{"formula": "Au2Mn", "sg": "I4/mmm", "xc": "GGA-PBEsol", "net magnetization [μB per atom]": 1.31, "measured": "saturation moment per atom 1.16 μB (tetragonal, in a saturating field, field-induced ferromagnetic state, extrapolated to infinite field and 0 K, magnetization)"}
{"formula": "ReU3O12", "sg": "Im-3m", "case": "(110) plane strained biaxially by +2.25%, remaining dimensions unchanged", "xc": "LDA+U", "net magnetization [μB per atom]": 0.06}
{"formula": "CoFe2B2", "sg": "Immm", "case": "pressure: 15 GPa", "xc": "DFT-LDA", "net magnetization [μB per atom]": 0.62}
{"formula": "post-perovskite Fe2O3", "sg": "Cmcm", "case": "-1.6% biaxial strain in the (001) plane", "xc": "GGA-PBEsol", "net magnetization [μB per atom]": 1.19, "measured": "unstrained Fe2O3 (γ, defect spinel, Fd-3m): saturation moment per atom 0.5 μB"}
{"formula": "L10 FeNi", "sg": "P4/mmm", "case": "-1.2% uniaxial strain along [001]", "xc": "r2SCAN meta-GGA", "net magnetization [μB per atom]": 1.72, "measured": "unstrained FeNi (alloy, Fm-3m): saturation moment per atom 1.64 μB (magnetic induction)"}
{"formula": "Au2Cr", "sg": "I4/mmm", "case": "+1.2% uniaxial deformation along [001]", "xc": "HSE06 hybrid DFT", "net magnetization [μB per atom]": 0.00}
{"formula": "CuCoTi2", "sg": "P4/mmm", "case": "lattice parameters set to Ti2CoAu values", "xc": "PBEsol+SOC", "net magnetization [μB per atom]": 0.16}
{"formula": "Y3CoZn2", "sg": "P4/mmm", "case": "at 3 GPa", "xc": "optPBE-vdW", "net magnetization [μB per atom]": 0.06}
{"formula": "GdSH", "sg": "P4/nmm", "case": "pressure: 6 GPa", "xc": "r2SCAN meta-GGA", "net magnetization [μB per atom]": 2.33}
{"formula": "Mn2O3", "sg": "R-3", "case": "-3% biaxial strain in the (0001) plane, other dimensions held", "xc": "GGA-PBEsol", "net magnetization [μB per atom]": 1.30}
{"formula": "RhIrMn3Se8", "sg": "Cm", "case": "pressure: 4 GPa", "xc": "GGA-PBEsol", "remark": "not the ground state", "net magnetization [μB per atom]": 0.60}
{"formula": "Ni3PtFe3Mn", "sg": "Imm2", "case": "+1% isotropic strain within the (001) plane", "xc": "vdW-DF2", "net magnetization [μB per atom]": 1.66}